compound & space group & case & functional & volume [Å³/atom] & measured \\
\hline
zinc-blende SeZn & - & - & DFT (r2SCAN) & 23 & volume 22.76 Å³/atom (diffraction) \\
CSi$_6$Sn & P$\bar{4}$2m, No. 111 & - & DFT-PBEsol & 19 & - \\
CsMo$_2$O$_8$V & P$\bar{3}$m1, No. 164 & - & DFT (r2SCAN) & 19 & volume 18.45 Å³/atom (diffraction) \\
Mg3N2O8 & P21/c & - & DFT-PBE & 11 & - \\
WC-type NTa & - & - & DFT (LDA) & 10 & volume 10.78 Å³/atom (diffraction) \\
Cd$_6$S$_2$SeTe$_3$ & Cm, No. 8 & - & SevenNet-0 (machine-learned potential) & 32 & - \\
Al$_8$Cu$_4$Lu & I4/mmm, No. 139 & - & DFT-PBE & 15 & - \\
Al$_3$AsP$_2$ & Imm2, No. 44 & +1% uniaxial strain parallel to [001] & DFT-PBEsol & 21 & - \\
AlAs$_2$Ga$_2$P & Imm2, No. 44 & -1% (001) biaxial strain & GFN1-xTB (tight binding) & 23 & - \\
Sn2Si & P3m1 & - & DFT (LDA) & 29 & - \\
GeSi$_5$ & Pmma, No. 51 & -0.8% uniaxial strain parallel to [010] & Tersoff (force field) & 20 & - \\
BiO$_6$Pb$_2$Ta & P4/mmm, No. 123 & - & MACE-MPA-0 (machine-learned potential) & 16 & - \\